compound, symmetry, case, theory, remark, result, expt.
MgCdCu4Si2Se8, Pm, -2% biaxial strain in the (001) plane, PBEsol, -, harmonic mean of the directional hole effective masses 0.311 m0; energy difference ΔE with respect to the unstrained lattice 6.035 meV per atom; average in-plane stress (tensile positive) -2.164 GPa, -
Fe2AsBr, P-6m2, spins alternating (10-10) planes, LDA, doubtful: it includes the strain energy of another functional's geometry, energy relative to the ferromagnetically initialized state -165.1 meV per Fe atom, -
RuTl3F6, Fm-3m, -, PBE, -, cell volume per atom 19.9 Å³ per atom, -
ScGaO3, I4/mcm, -, MACE-MPA-0 (machine-learned potential), -, formation energy per atom -2.10 eV atom⁻¹, -
Ta2O5, Pmm2, -, PBE0@PBE, -, theoretical band-gap energy 4.55 eV, Ta2O5 (phase not stated): band gap 3.9 eV
Pb2Fe9Dy, P4/mbm, -, PBE, -, lattice parameter along the a axis 8.383 Å; lattice parameter c 5.175 Å, -
HfGeO4 (hafnium germanate), Pmn21, -, r2SCAN, -, conduction-band effective mass 0.39 m0, -
ordered Sn0.375Ge0.375Si0.25, P3m1, at 6 GPa, HSE06, "doubtful: the step to a band edge, which was taken from another method's bands, may not hold here", theoretical band-gap energy 0.00 eV, -
AuSe (gold monoselenide), P63mc, -, PBE+D4, -, density of states within about 0.2 eV of the Fermi energy 0.713 states/eV per atom; energy relative to the C2/m (form 1) phase 227.9 meV per atom, -
PtZrSe4, P-3m1, -, LDA, -, formation energy per atom -0.89 eV atom⁻¹, -
SiWO5, Pm, -, PBE, doubtful, harmonic mean of the directional hole effective masses 3.541 m0, -
zinc-blende indium antimonide, -, -, PET-MAD-S 1.6 (machine-learned potential), without LO-TO splitting, top zone-centre optical mode 176 cm^-1, "highest zone-centre phonon 180 cm⁻¹ (zinc blende, Raman spectroscopy)"